Computed values

With GGA-PBEsol, we obtain for Ca1 Ir1 Sn2 (space group Cmcm) a near-Fermi-level density of states (DOS, window half-width ≈ 0.2 eV) of 0.369 states/eV per atom.
Calculations on VNiSi (space group Pnma) (-2% biaxial strain in the (010) plane) with PET-OMat-S (machine-learned potential) yield an average volume per atom of 12.0 Å3/atom.
With GGA-PBEsol, we obtain for Cd3 Mg1 S1 Se3 (space group P3m1) ((0001) plane strained biaxially by -1.5%) a calculated Eg^dir of 0.931 eV.
Calculations on Ir3 Te4 (space group R-3m) with OFR2 (remark: doubtful: it includes the strain energy of another functional's geometry) yield a formation enthalpy of -0.09 eV/atom.
Calculations on NiAgCu6 (space group P2/m) (at 5 GPa) with HSE yield a calculated E_gap of 0.00 eV.
With r²SCAN, we obtain for Bi2 Ge1 Zr6 (space group P-62m) (P-62m ordering, 50% unlike pairs) a unit-cell edge length a of 7.682 Å, a lattice constant c of 3.996 Å, a calculated density of 8.439 g/cm^3 and an average nearest-neighbor distance of 2.873 Å.
With rigid-ion Morse (force field), we obtain for rutile SnO₂ (space group P4₂/mnm) ((100) plane strained biaxially by -1.5%) a strain energy Es of 5.584 meV per atom and a ⟨σ∥⟩ (tension positive) of -5.058 GPa.
Calculations on Ba1 O6 V4 (space group P4/mmm) with GGA-PBEsol yield a near-Fermi-level density of states (DOS, window half-width ≈ 0.4 eV) of 0.421 states/eV per atom, a modulus of rigidity (Hill average) of 138.8 GPa, an aggregate Young's modulus Y (VRH) of 342.6 GPa, a C11 of 470.9 GPa, a C12 of 106.3 GPa and a C13 of 114.2 GPa.
Calculations on Cr1 Hf2 Mo1 N2 (space group Amm2) with r²SCAN yield a near-Fermi-level density of states (DOS, window half-width ≈ 0.2 eV) of 0.561 states/eV per atom.
With GGA-PBEsol, we obtain for Cd2 Pb1 S1 Se2 (space group P3m1) (cell parameters taken from PbGe₂SSe₂) an average nearest-neighbor distance of 2.796 Å and a mean distance d_avg of the 6 nearest atoms from the Cd site of 2.773 Å.
With HISS+SOC, we obtain for Rh2AgGe (space group Pm-3m) a near-Fermi-level density of states (DOS, window half-width ≈ 0.4 eV) of 0.308 states/eV per atom.
With HSE, we obtain for C1 Gd2 (space group R-3m) an average volume per atom of 24.0 Å3/atom.
Calculations on Au1 K1 S2 (space group Cmcm) with DFT-LDA yield a calculated E_gap of 0.76 eV.
In experiments on unstrained O3 Pb1 Sn1 (Fd-3m), the band gap is 2.8 eV (powder, UV-vis diffuse reflectance). With HSE, we obtain for O3 Pb1 Sn1 (space group R-3) (cell parameters taken from CaSnO₃) a calculated Eg^dir of 3.215 eV.
With GLLB-SC, we obtain for F6 N1 O2 Sb1 (space group Cmmm) (2 GPa) a calculated E_gap of 7.34 eV.
With MS1, we obtain for Pb4 Pd1 Pt1 Sr2 (space group Amm2) a near-Fermi-level density of states (DOS, window half-width ≈ 0.2 eV) of 0.373 states/eV per atom.
With HSE, we obtain for Cl4 K1 La1 (space group P4/mmm) (cell parameters taken from KLaBr₄) a C33 of 20.07 GPa, a C44 of 2.70 GPa and a polycrystalline Poisson's ratio ν (Hill average) of 0.250.
With r²SCAN, we obtain for TiSiO4 (space group I41/a) (+4.5% uniaxial strain along [110]) a lattice constant c of 10.06 Å, a calculated density of 4.314 g/cm^3, an average nearest-neighbor distance of 1.714 Å, a smallest first-neighbour distance of silicon of 1.655 Å, a longest Si–X distance (X = first-shell neighbor) of 1.675 Å and a mean strain normal to the load axis of -1.601 %.
With r²SCAN, we obtain for MgP2 (space group Cmce) a modulus of rigidity (Hill average) of 45.27 GPa, an aggregate Young's modulus Y (VRH) of 111.5 GPa, a polycrystalline Poisson's ratio ν (Hill average) of 0.231, a longitudinal acoustic velocity (polycrystalline average) of 7.112 km s⁻¹ and an aggregate shear-wave velocity VS of 4.207 km s⁻¹.
Calculations on Cd3 S1 Te4 Zn2 (space group Cm) (1 GPa) with HSE yield an average volume per atom of 29.9 Å3/atom.
With rev-vdW-DF2, we obtain for Hf1 S6 Zr1 (space group Pm) a spectral reflectance at 589 nm of 27.60 %, a refractive index at 589 nm of 3.168, an extinction coefficient k at 589 nm of 0.361, a refractive index at 193 nm of 2.138 and an extinction coefficient k at 193 nm of 2.099.
Calculations on Cu3 S2 Se1 (space group R3m) with GGA-PBEsol yield a near-Fermi-level density of states (DOS, window half-width ≈ 0.2 eV) of 0.754 states/eV per atom, a modulus of rigidity (Hill average) of 16.09 GPa, an aggregate Young's modulus Y (VRH) of 45.56 GPa, a C11 of 102.2 GPa, a C12 of 78.29 GPa and a C13 of 78.30 GPa.
With GGA-PBEsol, we obtain for As2 N2 O1 S1 Th4 (space group C222) a formation enthalpy of -1.79 eV/atom.
With r2SCAN+D3(BJ)-ATM+SOC, we obtain for phi-AgIn₂ (uniaxial strain ∥ [110]: +1.5%, transverse dimensions constant) a near-Fermi-level density of states (DOS, window half-width ≈ 0.2 eV) of 0.386 states/eV per atom.